triclinic Na$_{3}$InI$_{2}$Cl$_{4}$ [P$\bar{1}$, No. 2], biaxial ε$_{∥}$ = +3%, (001) plane; hybrid DFT (HSE06); a: 7.464 Å; lattice constant b: 7.521 Å; lattice constant c: 7.363 Å; volumetric mass density: 3.086 g/cm³; mean NN distance: 2.723 Å; shortest center-to-vertex distance in the Cl coordination polyhedron: 2.578 Å
trigonal ordered SnSSe$_{0.5}$Te$_{0.5}$ [P3m1, No. 156]; rVV10; a: 3.885 Å; lattice constant c: 12.28 Å; volumetric mass density: 5.257 g/cm³; mean NN distance: 2.742 Å
orthorhombic NaAgS [Cmme, No. 67]; DFT (PBEsol); a: 6.542 Å; lattice constant b: 7.480 Å; lattice constant c: 5.784 Å; volumetric mass density: 3.824 g/cm³; mean NN distance: 2.480 Å
tetragonal YVO$_{4}$ (yttrium vanadate) [I4$_{1}$/amd, No. 141]; DFT (PBEsol); a: 7.108 Å; lattice constant c: 6.246 Å; volumetric mass density: 4.290 g/cm³; mean NN distance: 1.806 Å; average distance from Y to its 8 nearest neighbors: 2.353 Å [expt.: a = 7.12, c = 6.29 Å (zircon), density = 4.23 g/cm³ (single crystal, 300 K)]
orthorhombic VCo$_{5}$ [Cmmm, No. 65]; DFT (r2SCAN) (remark: doubtful); a: 3.508 Å; lattice constant b: 10.74 Å; lattice constant c: 3.516 Å; volumetric mass density: 8.662 g/cm³; mean NN distance: 2.474 Å; average distance from V to its 12 nearest neighbors: 2.511 Å
hexagonal AgCuGa$_{2}$O$_{4}$ [P$\bar{6}$m2, No. 187], under 4.5 GPa; hybrid DFT (HSE06); a: 2.956 Å; lattice constant c: 11.84 Å; volumetric mass density: 6.946 g/cm³; mean NN distance: 1.939 Å; shortest center-to-vertex distance in the O coordination polyhedron: 1.841 Å; maximum distance from O to its first-shell neighbors: 2.078 Å
rhombohedral MgTe (magnesium telluride) [R3m, No. 160], biaxial ε$_{∥}$ = +1%, (0001) plane; DFT (r2SCAN); a: 4.621 Å; lattice constant c: 33.29 Å; volumetric mass density: 3.687 g/cm³; mean NN distance: 2.806 Å; shortest center-to-vertex distance in the Te coordination polyhedron: 2.805 Å; maximum distance from Te to its first-shell neighbors: 2.816 Å [expt.: unstrained MgTe (wurtzite, P63mc): density = 3.86 g/cm³ (calculated density)]
tetragonal YCo$_{2}$Ge$_{2}$ [I4/mmm, No. 139], biaxial ε$_{∥}$ = -3%, (001) plane; DFT (r2SCAN); a: 3.805 Å; lattice constant c: 10.36 Å; volumetric mass density: 7.792 g/cm³; mean NN distance: 2.430 Å; shortest center-to-vertex distance in the Ge coordination polyhedron: 2.288 Å; maximum distance from Ge to its first-shell neighbors: 2.639 Å [expt.: unstrained YCo2Ge2 (ThCr2Si2-type tetragonal, I4/mmm): a = 3.97, c = 10.06 Å (300 K, powder x-ray diffraction)]
Na2GeBr2Cl2 [Cmmm], +3% uniaxial strain along [010]; DFT (r2SCAN); a: 7.870 Å; lattice constant b: 12.25 Å; lattice constant c: 3.968 Å; volumetric mass density: 3.033 g/cm³; mean NN distance: 2.772 Å; shortest center-to-vertex distance in the Br coordination polyhedron: 2.811 Å
BaPdO3 [P63mc]; hybrid DFT (HSE06); a: 5.736 Å; lattice constant c: 5.309 Å; volumetric mass density: 6.406 g/cm³; mean NN distance: 2.138 Å
tetragonal OsO$_{2}$ (osmium(IV) oxide) [P4$_{2}$/mnm, No. 136]; DFT (r2SCAN); a: 4.466 Å; lattice constant c: 3.193 Å; volumetric mass density: 11.59 g/cm³; mean NN distance: 1.946 Å; shortest center-to-vertex distance in the Os coordination polyhedron: 1.946 Å; maximum distance from Os to its first-shell neighbors: 2.005 Å [expt.: a = 4.51, c = 3.19 Å (tetragonal), density = 11.37 g/cm³ (single crystal)]
monoclinic K$_{2}$HfF$_{4}$BrCl [Cm, No. 8], under 3 GPa; DFT (r2SCAN); a: 11.79 Å; lattice constant b: 6.013 Å; lattice constant c: 4.845 Å; volumetric mass density: 4.343 g/cm³; mean NN distance: 2.260 Å; shortest center-to-vertex distance in the K coordination polyhedron: 2.661 Å
monoclinic ordered Mg$_{0.5}$Cd$_{0.25}$Zn$_{0.25}$Se [Cm, No. 8], biaxial ε$_{∥}$ = +0.8%, (001) plane; DFT (r2SCAN); a: 15.60 Å; lattice constant b: 4.222 Å; lattice constant c: 7.221 Å; volumetric mass density: 4.297 g/cm³; mean NN distance: 2.531 Å; shortest center-to-vertex distance in the Zn coordination polyhedron: 2.477 Å
trigonal ordered TlGaS$_{1.5}$Te$_{0.5}$ [P3m1, No. 156], under 2 GPa; r2SCAN+D3(BJ); a: 3.849 Å; lattice constant c: 15.80 Å; volumetric mass density: 6.325 g/cm³; mean NN distance: 2.530 Å; shortest center-to-vertex distance in the Ga coordination polyhedron: 2.408 Å; maximum distance from Ga to its first-shell neighbors: 2.597 Å
monoclinic CoAgTe$_{4}$ [P2/m, No. 10], under 1 GPa; DFT (r2SCAN); a: 5.219 Å; lattice constant b: 3.953 Å; lattice constant c: 7.332 Å; volumetric mass density: 7.438 g/cm³; mean NN distance: 2.594 Å
BS [R3m]; r2SCAN+rVV10; a: 3.034 Å; lattice constant c: 20.62 Å; volumetric mass density: 2.599 g/cm³; mean NN distance: 1.834 Å; min. NN distance for B: 1.724 Å [expt.: a = 3.052, c = 20.412 Å (rhombohedral, gamma-GaS type, hexagonal setting, powder X-ray diffraction)]
orthorhombic SrCu$_{2}$O$_{3}$ [Pmmn, No. 59]; DFT (PBEsol); a: 3.911 Å; lattice constant b: 11.42 Å; lattice constant c: 3.494 Å; volumetric mass density: 5.590 g/cm³; mean NN distance: 2.006 Å; shortest center-to-vertex distance in the Sr coordination polyhedron: 2.611 Å
rhombohedral HfZr$_{2}$S$_{6}$ [R$\bar{3}$, No. 148]; r2SCAN+D3(BJ); a: 6.334 Å; lattice constant c: 17.57 Å; volumetric mass density: 4.516 g/cm³; mean NN distance: 2.545 Å
rhombohedral ZnAlPSe [R3m, No. 160]; DFT (r2SCAN); a: 3.921 Å; lattice constant c: 19.33 Å; volumetric mass density: 3.917 g/cm³; mean NN distance: 2.369 Å
tetragonal TaAs (tantalum monoarsenide) [I4$_{1}$md, No. 109], +1% strain applied along the [001] axis; DFT (r2SCAN); a: 3.430 Å; lattice constant c: 11.86 Å; volumetric mass density: 12.18 g/cm³; mean NN distance: 2.617 Å; shortest center-to-vertex distance in the Ta coordination polyhedron: 2.617 Å; maximum distance from Ta to its first-shell neighbors: 2.619 Å [expt.: unstrained TaAs (body-centred tetragonal NbAs type, I41md): a = 3.435, c = 11.641 Å (literature crystal structure determination)]
trigonal Sn$_{4}$TiS$_{4}$Se$_{6}$ [P3m1, No. 156], under 2 GPa; r2SCAN+D3(BJ); a: 3.685 Å; lattice constant c: 29.16 Å; volumetric mass density: 5.448 g/cm³; mean NN distance: 2.596 Å; shortest center-to-vertex distance in the Sn coordination polyhedron: 2.573 Å; maximum distance from Sn to its first-shell neighbors: 2.668 Å
LaCuO3 [R-3c], +1.2% uniaxial strain along [11-20]; DFT (r2SCAN); a: 5.454 Å; volumetric mass density: 7.241 g/cm³; mean NN distance: 2.048 Å; shortest center-to-vertex distance in the La coordination polyhedron: 2.456 Å; average strain perpendicular to the loading direction: -0.442 % [expt.: unstrained LaCuO3 (trigonal, R-3c): a = 5.499, c = 13.217 Å]
tetragonal TaMoVCrC$_{2}$ [P4mm, No. 99], +2% strain applied along the [110] axis; DFT (r2SCAN); a: 3.129 Å; lattice constant c: 7.104 Å; volumetric mass density: 9.643 g/cm³; mean NN distance: 2.015 Å; shortest center-to-vertex distance in the Ta coordination polyhedron: 2.143 Å; maximum distance from Ta to its first-shell neighbors: 2.237 Å
CsNa2RhCl6 [R-3], pressure: 4 GPa; DFT (r2SCAN); a: 6.313 Å; lattice constant c: 21.76 Å; volumetric mass density: 3.281 g/cm³; mean NN distance: 2.489 Å; shortest center-to-vertex distance in the Rh coordination polyhedron: 2.341 Å; maximum distance from Rh to its first-shell neighbors: 2.341 Å
orthorhombic Na$_{2}$AlI$_{3}$ [Immm, No. 71]; DFT (r2SCAN); a: 4.616 Å; lattice constant b: 6.534 Å; lattice constant c: 13.93 Å; volumetric mass density: 3.586 g/cm³; mean NN distance: 3.240 Å; average distance from Al to its 6 nearest neighbors: 3.311 Å
tetragonal BaAgGa$_{3}$ [I4mm, No. 107], biaxial ε$_{∥}$ = +1.6%, (001) plane; DFT (r2SCAN); a: 4.609 Å; lattice constant c: 11.01 Å; volumetric mass density: 6.450 g/cm³; mean NN distance: 2.851 Å; shortest center-to-vertex distance in the Ag coordination polyhedron: 2.684 Å; maximum distance from Ag to its first-shell neighbors: 2.698 Å
V2TiSiC4 [P3m1], +2.25% uniaxial strain along [0001]; DFT (r2SCAN); a: 3.159 Å; lattice constant c: 10.77 Å; volumetric mass density: 4.032 g/cm³; mean NN distance: 1.920 Å; shortest center-to-vertex distance in the V coordination polyhedron: 1.868 Å; maximum distance from V to its first-shell neighbors: 2.063 Å
rhombohedral Nb$_{2}$V$_{3}$Al [R$\bar{3}$m, No. 166], biaxial ε$_{∥}$ = +1.2%, (11$\bar{2}$0) plane; DFT (r2SCAN); a: 4.936 Å; lattice constant c: 13.29 Å; volumetric mass density: 6.580 g/cm³; mean NN distance: 2.613 Å; shortest center-to-vertex distance in the Nb coordination polyhedron: 2.872 Å; maximum distance from Nb to its first-shell neighbors: 3.326 Å
rhombohedral PdCu$_{3}$ [R$\bar{3}$m, No. 166]; DFT (PBEsol); a: 5.166 Å; lattice constant c: 6.333 Å; volumetric mass density: 10.11 g/cm³; mean NN distance: 2.583 Å; average distance from Pd to its 12 nearest neighbors: 2.584 Å
VRh [Cmmm], +1.6% uniaxial strain along [001]; DFT (r2SCAN); a: 5.712 Å; lattice constant b: 6.666 Å; lattice constant c: 2.832 Å; volumetric mass density: 9.476 g/cm³; mean NN distance: 2.477 Å; shortest center-to-vertex distance in the V coordination polyhedron: 2.323 Å
rhombohedral TaS$_{2}$ (tantalum disulphide) [R$\bar{3}$m, No. 166]; r2SCAN+D3(BJ); a: 3.362 Å; lattice constant c: 18.13 Å; volumetric mass density: 6.878 g/cm³; mean NN distance: 2.464 Å; shortest center-to-vertex distance in the S coordination polyhedron: 2.464 Å; maximum distance from S to its first-shell neighbors: 2.464 Å [expt.: TaS2 (β, hexagonal): density = 7.05 g/cm³]
trigonal CsRb$_{2}$At$_{3}$ [P$\bar{3}$m1, No. 164]; hybrid DFT (HSE06); a: 5.472 Å; lattice constant c: 13.44 Å; volumetric mass density: 4.450 g/cm³; mean NN distance: 3.851 Å; average distance from Rb to its 6 nearest neighbors: 3.829 Å